Computed values

DFT (PBEsol) gives MgTeO4 [Cmcm] a volume of 13 Å³/atom.
DFT (PBE) predicts that MgHgF4 [Cmmm] (+0.8% biaxial strain in the (100) plane) has a volume of 15 Å³/atom.
PET-OMat-S (machine-learned potential) predicts that LaBiTi2O6 [P4/mmm] has a volume of 13 Å³/atom.
r2SCAN+SOC gives coloradoite (mercury(II) telluride) a volume of 35 Å³/atom. As measured, it has a volume of 33.70 Å³/atom (diffraction).
PET-OMAD-S (machine-learned potential) gives HfZr2N3 [P-6m2] a volume of 12 Å³/atom.
r2SCAN meta-GGA gives K2BiAsSnS6 [P3] a volume of 27 Å³/atom.
r2SCAN meta-GGA predicts that Sc5InN6 [P2/m] (+1.6% biaxial strain in the (001) plane) has a volume of 12 Å³/atom.
DFT (PBE) gives BAl3N4 [Pmm2] a volume of 9 Å³/atom.
MACE-MPA-0 (machine-learned potential) predicts that Zr4O7Te [Pmm2] (remark: doubtful: it relaxed to a cell whose proportions differ from the given one's by over 8%) has a volume of 16 Å³/atom.
rev-vdW-DF2 gives BP [P63/mmc] a volume of 16 Å³/atom. Experiment gives BP (F-43m) a volume of 11.68 Å³/atom (diffraction).
EAM (force field) gives CuZr [Cm] (remark: doubtful: it relaxed to a cell whose proportions differ from the given one's by over 8%) a volume of 18 Å³/atom.
DFT (PBE) gives SnCd2Se3 [I4/mmm] a volume of 25 Å³/atom.
SevenNet-0 (machine-learned potential) gives BiAlO3 [Imma] a volume of 11 Å³/atom.
DFT (PBEsol) predicts that Ca2BiH [P-6m2] (at 6 gigapascals) has a volume of 29 Å³/atom.
PET-OMat-S (machine-learned potential) gives monoclinic ZrO2 [P21/c] (-1% biaxial strain in the (010) plane) a volume of 12 Å³/atom. In the lab, unstrained ZrO2 (P21/c) shows a volume of 11.73 Å³/atom (298 K, diffraction).
r2SCAN+D3(BJ) predicts that Sn5MgO6 [P4mm] has a volume of 17 Å³/atom.
r2SCAN meta-GGA predicts that TaNbRu2 [P4mm] (+1.5% biaxial strain parallel to (110)) has a volume of 16 Å³/atom.
PBE+D3(BJ) predicts that VPtTe4 [P2/m] (-2% biaxial strain parallel to (001)) has a volume of 24 Å³/atom.
rev-vdW-DF2 gives beta-stannous selenide (ε_[001] = -0.8%, uniaxial) a volume of 27 Å³/atom. As measured, unstrained SnSe (Fm-3m) has a volume of 27.27 Å³/atom (diffraction).
PET-OMAD-S (machine-learned potential) predicts that InGaSe2 [I4/mcm] (ε_[100] = +1.6%, uniaxial) has a volume of 25 Å³/atom.
PET-OMat-S (machine-learned potential) predicts that Pu2C3-type dilanthanum tricarbide has a volume of 17 Å³/atom. In experiments on it, the volume is 17.14 Å³/atom (diffraction).
r2SCAN meta-GGA predicts that hafnium zirconate [P-4m2] has a volume of 11 Å³/atom.
DFT (PBEsol) predicts that InCuSn2 [Pmma] has a volume of 23 Å³/atom.
PBE+D3(BJ) gives ScAl2B3N6 [Amm2] a volume of 9 Å³/atom.